crystal	space group	case	functional	remark	result	measured
ThTiB4	Cmmm	C substituting for B (site 2 of 3), 12.5% C	LDA	-	density of states within about 0.4 eV of the Fermi level 0.272 states/eV per atom	-
tin disulfide (001) surface	Fd-3m, No. 227	film thickness 7.9 Å	PBE	-	electron affinity 5.01 eV	SnS2 (2H polytype, hexagonal layered, P-3m1): electron affinity 4.16 eV (single crystal, (001) face, 300 K, IPES and XPS secondary electron cut-off)
MgSiO3	C2/m	-	PBEsol	-	mean electronic relative permittivity 2.972; long-wavelength refractive index (mean over directions) 1.724	MgSiO3 (Pbca): electronic permittivity 2.69 (along b, 60 K, polarised infrared reflectance); MgSiO3 (clinoenstatite): refractive index 1.654 (at 589 nm, single listed index)
4H-silicon carbide	-	substitutional N on the C site (N_{C}) (site 2 of 2), 1 out of 16	PBEsol	doubtful	net spin moment of the cell 0.183 μB; largest spin moment on one atom 0.011 μB	-
HfNi2Si2 (100) surface	I4/mmm, No. 139	film thickness 5.6 Å	PBE	-	density of states within about 0.2 eV of the Fermi level 0.781 states/eV per atom	-
BaCaH4Ge2O8	I-4, No. 82	-	LAK	-	mean electron mass 0.41 m_e	-
CsOs2O6	I41/amd	C substituting for O, 1 in 24	PBEsol	doubtful: the average over energy may be far from the value at the Fermi level itself, and can even change the other way	density of states within about 0.4 eV of the Fermi level 0.529 states/eV per atom	-
CaCuH3	Pm-3m, No. 221	substitutional Co on the Cu site (Co_{Cu}), 1 out of 8	PBE	doubtful: it includes the strain energy of another functional's geometry	substitution energy -0.74 eV	-
SnGeSeTe (11-20) surface	R3m, No. 160	film thickness 6.3 Å	HSE06@PBE	-	theoretical smallest direct gap 0.960 eV	-
Ag	Fm-3m	(111) surface, 4.8 Å film	LDA	-	density of states within about 0.2 eV of the Fermi level 0.287 states/eV per atom	-
NiAs	-	(11-20) film, about 7 Å thick, with Co for the outermost Ni	PBEsol	-	density of states within about 0.2 eV of the Fermi level 0.598 states/eV per atom	-
indium triphosphide	R-3m, No. 166	neutral In vacancy (V_{In}), 32-atom simulation cell	PBE	-	mean outward shift of the defect site's first shell of neighbours 0.080 Å; largest shift of a host atom 0.174 Å	-
Heusler FeCo2In	Fm-3m	-	PW91	doubtful: it includes the strain energy of another functional's geometry	energy of formation 0.14 eV/atom	-
chalcopyrite copper gallium diselenide	I-42d, No. 122	-	PET-OMat-S (machine-learned potential)	-	volume 22.6 Å³/atom	volume 21.76 Å³/atom (293 K, diffraction)
cubic perovskite cesium cadmium fluoride	-	neutral Cd vacancy (V_{Cd}), 40-atom simulation cell	PBE	-	net spin moment of the cell 1.989 μB; largest spin moment on one atom 0.124 μB	-
InAlTe3	R-3	-	PBEsol	-	lattice constant a 7.191 Å; lattice constant c 19.52 Å	-
elpasolite Rb2KFeF6	-	substitutional Ba on the K site (Ba_{K}), 1 out of 4	PBEsol	-	net spin moment of the cell 19 μB; largest spin moment on one atom 3.797 μB	-
Mo3CrS4Se4	P3m1, No. 156	-	LDA	-	theoretical gap between filled and empty levels 0.000 eV	-
Rb4PdPtC4 (010) surface	C2/m, No. 12	film thickness 5.3 Å	HSE06@PBE	-	electron affinity 0.67 eV	-
Sn5S3Se7	Cm, No. 8	-	PET-OMAD-S+D3(BJ) (machine-learned potential)	-	volume 22.8 Å³/atom	-
zincblende scandium nitride	F-43m, No. 216	neutral Sc vacancy (V_{Sc}), 32-site supercell, μ_N at the N-rich limit	PBEsol	-	defect formation energy 6.49 eV	-
SnSb2Te4	-	neutral Te vacancy (V_{Te}) (6-fold site) in a sheet, 28-atom cell, chemical potentials of the pure elements	PBE+D3	doubtful: it includes the strain energy of another functional's geometry	defect formation energy 2.02 eV	-
HfNbW2C3	R3m, No. 160	-	r²SCAN	-	lattice constant a 3.134 Å; lattice constant c 30.21 Å	-
NaLiGa8	C2/m, No. 12	-	r²SCAN+D3(BJ)-ATM	-	density of states within about 0.2 eV of the Fermi level 0.184 states/eV per atom	-